Crystal & Space group & Case & Method & Remark & Highest optical phonon frequency at Γ [cm^-1] & experimental value \\
\hline
MgZrIrIn & F$\bar{4}$3m & ε_[110] = +3%, uniaxial & r2SCAN & without LO-TO splitting & 299 & - \\
TaRuCo & P6$_3$/mmc & at a pressure of 6 GPa & HSE06 & without LO-TO splitting & 296 & - \\
Ag2ZnCl4 & I-42m & - & HISS+SOC & without LO-TO splitting & 286 & - \\
Rb$_2$HfI$_6$ & R$\bar{3}$ & - & HSE06+D3 & without LO-TO splitting & 151 & - \\
chalcopyrite copper gallium disulfide & - & - & HISS+SOC & without LO-TO splitting & 381 & highest zone-centre phonon = 372 cm⁻¹ (chalcopyrite, Raman spectroscopy) \\
Cd3Zn4Se7 & R3m & +2% biaxial strain in the (0001) plane & PBEsol & without LO-TO splitting & 232 & - \\
Cd2SiO4 & I-42m & - & PBEsol & without LO-TO splitting & 882 & - \\
Li2LaInO4 & I-42m & - & PBEsol & without LO-TO splitting & 532 & - \\
NdFe2Si2 & I4/mmm & - & SevenNet-l3i5 (machine-learned potential) & without LO-TO splitting & 396 & - \\
HfZr$_2$SiC$_4$ & P3m1 & - & r2SCAN & without LO-TO splitting & 767 & - \\
RbVI$_3$ & P6$_3$/mmc & - & MACE-MPA-0 (machine-learned potential) & not the ground state; without LO-TO splitting & 216 & - \\
W$_4$MoC$_4$ & I4/m & lattice parameters set to Ta$_4$MoC$_4$ values & PBEsol & without LO-TO splitting & 717 & - \\
HfIr & P4/mmm & lattice parameters set to NbIr values & SevenNet-l3i5 (machine-learned potential) & without LO-TO splitting & 154 & - \\
In$_4$AsP$_3$ & Pm$\bar{3}$m & uniaxial ε_[110] = +2%, ε$_⊥$ = 0 & PBEsol & without LO-TO splitting & 243 & - \\
ScSeF & C2/m & +2.25% (001) biaxial strain & rVV10 & without LO-TO splitting & 364 & - \\
In$_4$PAsSb$_2$ & P$\bar{4}$m2 & - & SevenNet-l3i5 (machine-learned potential) & without LO-TO splitting & 300 & - \\
magnesium metasilicate (MgSiO$_3$) & R32 & - & rigid-ion Morse (force field) & without LO-TO splitting & 914 & MgSiO3 (R-3): highest zone-centre phonon = 802 cm⁻¹ (powder, 293 K, Raman spectroscopy) \\
TiAu$_5$ & Cmmm & at a pressure of 5 GPa & EAM (force field) & without LO-TO splitting & 206 & - \\
LaZnAl & Imm2 & +2% biaxial strain in (001), no Poisson relaxation & SevenNet-0 (machine-learned potential) & without LO-TO splitting & 207 & - \\
Mg$_2$SeTe & P4/mmm & - & PET-MAD-S 1.6 (machine-learned potential) & without LO-TO splitting & 238 & - \\
Ga2AlN2P & P3m1 & - & HSE06 & without LO-TO splitting & 671 & - \\
LiInSnTe$_3$Se & P1 & - & r2SCAN & without LO-TO splitting & 312 & - \\
Li$_2$Nb$_2$Se$_3$S & P3m1 & ε_[11$\bar{2}$0] = +3%, uniaxial & PBEsol & without LO-TO splitting & 413 & - \\
Cd$_3$PbS$_3$Te & P3m1 & - & PET-OMAD-S (machine-learned potential) & without LO-TO splitting & 282 & - \\